Calculated properties

Formula	Symmetry	Theory	Volume [Å³ per atom]	observed
Al7Ag2CaSr2	R-3m	r2SCAN	21.4	-
Al3PdY10	P63/mmc	r2SCAN	28.0	-
GaYSr2S5	Cmc21	r2SCAN	24.1	-
Zr2Ba5N6	C2/c	r2SCAN	23.7	-
BiRhSb	P21/c	r2SCAN	23.4	-
CuC3NH4I	P-1	r2SCAN+rVV10	12.3	volume = 13.11 Å³/atom (293 K, diffraction)
Pt5Rh5V2	C2/m	r2SCAN	14.2	-
In5ZnLa	P4/mmm	r2SCAN	25.7	-
WUB4	Cmmm	r2SCAN	10.6	-
Zr3SiO	Cmcm	r2SCAN	16.5	-
PaSc2IO8	Cmmm	r2SCAN	13.3	-
Al2Pt2Y	P4/nmm	r2SCAN	18.2	-
VP2	I4/mcm	r2SCAN	13.8	-
Ba2CuP2O8	C2/m	r2SCAN+U	16.0	-
IrRu2V	P1	r2SCAN	13.6	-
SnCa2SrO	P4/mmm	r2SCAN	24.1	-
PaNaN2	R-3m	r2SCAN	15.6	-
Cu2CaF6	C2/m	r2SCAN+U	13.4	-
InGa2Sn2	P4/mbm	r2SCAN	23.8	-
Cu2Ca3O4F2	I4/mmm	r2SCAN	12.3	-
SrLaAgZn	F-43m	r2SCAN	27.9	-
Au7Pd4Zr	P-1	r2SCAN	16.9	-
Cu2La3Te7	Ama2	r2SCAN+rVV10	30.9	-
Ta5Y11O28	Pm	r2SCAN	12.9	-
InNb2Ti4	C2/m	r2SCAN	18.2	-
Pt2RuCr	P4/mmm	r2SCAN	14.3	-
ScInAs2O8	I-4m2	r2SCAN	11.8	-
GaHfPd2	Pmmn	r2SCAN	16.1	-
ordered Ba0.25Sr0.25Ca0.5Ag	R-3m	r2SCAN	28.6	-
BiTeSe4	P2/m	r2SCAN+rVV10	27.6	-
ZrTi2Ga2	P4/mbm	r2SCAN	17.5	-
C14H17NO3	Cc	r2SCAN+rVV10	8.8	-